Task: estimate the WC result for GeS in Fm-3m (at the lattice parameters of GeSe) (remark: doubtful: the gap is so narrow that the bands may be crossed or inverted).
Answer: theoretical smallest direct gap 0.079 eV
In experiments on unstrained GeS (Pnma), the smallest direct gap is 1.6 eV (single crystal, room-temperature absorption).